Simulation summary

Calculations on the (100) surface of SnSi in Pmma (8.4 Å layer with hydrogen surface passivation) with PBE+D3(BJ) yield an ionization potential of 4.58 eV.
With HSE06@PBE, we obtain for a 2D sheet of In₂ClBr in Amm2 (2 ML) (remark: doubtful) an ionization potential of 4.74 eV.
Calculations on the (110) surface of ZnTe in F-43m (17.3 Å film) with DFT (r2SCAN) yield an ionization potential of 5.40 eV. In experiments on the (110) surface of ZnTe (F-43m), the ionisation energy is 5.75 eV ((110) face).
With DFT (r2SCAN), we obtain for the (10-11) surface of 2H-germanium (10.7 Å layer with hydrogen surface passivation) an ionization potential of 4.53 eV.
Calculations on the (11-20) surface of PbSiC₂ in P3m1 (6.8 Å thick film) with HSE06@PBE yield an ionization potential of 5.19 eV.
Calculations on the (11-20) surface of HgZnSSe in P3m1 (8.1 Å thick film) with rSCAN yield an ionization potential of 6.09 eV.
Calculations on the (11-20) surface of CaCuP in P6₃/mmc (4.0 Å thick film) with DFT-PBE yield an ionization potential of 3.83 eV.
With DFT-PBE, we obtain for the (010) surface of GaAlSb2 in Pmc21 (22.7 Å film) an ionization potential of 4.58 eV.
With DFT (LDA), we obtain for the (100) surface of Hg2ZnSeTe2 in Imm2 (8.8 Å film) an ionization potential of 5.33 eV.
Calculations on the (100) surface of In₃PAs₂ in Imm2 (4.3 Å thick film) with DFT-PBE yield an ionization potential of 5.10 eV.
With DFT (LDA), we obtain for the (110) surface of lanthanum oxyfluoride (LaOF) in F-43m (4.1 Å thick film) an ionization potential of 5.69 eV.
With hybrid DFT (HSE06), we obtain for a (110)-oriented film of aluminium phosphide (AlP) (thickness: approx. 10 Å) an ionization potential of 6.20 eV.
With r2SCAN+rVV10, we obtain for the (11-20) surface of La₃YO₆ in P3m1 (5.8 Å thick film) an ionization potential of 3.92 eV.
With DFT-PBE, we obtain for the (100) surface of In₅As₂Sb₃ in I-4m2 (4.6 Å thick film) an ionization potential of 4.81 eV.
Calculations on the (100) surface of rutile TiO2 in P42/mnm (4.6 Å film) with DFT-PBEsol yield an ionization potential of 8.01 eV. Measurements on TiO2 (P42/mnm) find an ionisation energy of 7.57 eV (single crystal, (001) face, UPS work function plus XPS valence-band edge).
With PBE0@PBE, we obtain for a 2D sheet of AlGa₃Te₂Se₂ (remark: doubtful) an ionization potential of 5.87 eV.
With DFT-PBE, we obtain for the (001) surface of monoclinic GaAlO₃ in C2/m (16.7 Å thick film) an ionization potential of 6.78 eV.
With DFT (r2SCAN), we obtain for the (010) surface of orthorhombic silver aluminum oxide (10.3 Å thick film) an ionization potential of 6.00 eV.
Calculations on an As substitutional on S in a sheet of Al₂SeS (1 of 8 replaced) with DFT (LDA) yield an ionization potential of 5.55 eV.
Calculations on the (001) surface of wolframite-type ScTaO4 in P2/c (7.7 Å film) with DFT-PBE yield an ionization potential of 6.49 eV.
Calculations on a sheet of ScHO2 in Cmc21 (2 layers) with optB88-vdW yield an ionization potential of 5.57 eV.
Calculations on the (10-10) surface of 2H-SiC in P63mc (8.0 Å film, hydrogen-capped) with HSE06@PBE yield an ionization potential of 5.57 eV.
With PBE+D3(BJ), we obtain for the (001) surface of rock-salt SrS in Fm-3m (14.9 Å film) an ionization potential of 4.54 eV.
Calculations on the (010) surface of SiO2 in Pna21 (10.6 Å film) with DFT-PBE yield an ionization potential of 8.03 eV. When SiO2 (amorphous) is measured, the ionisation energy is 9.4 eV.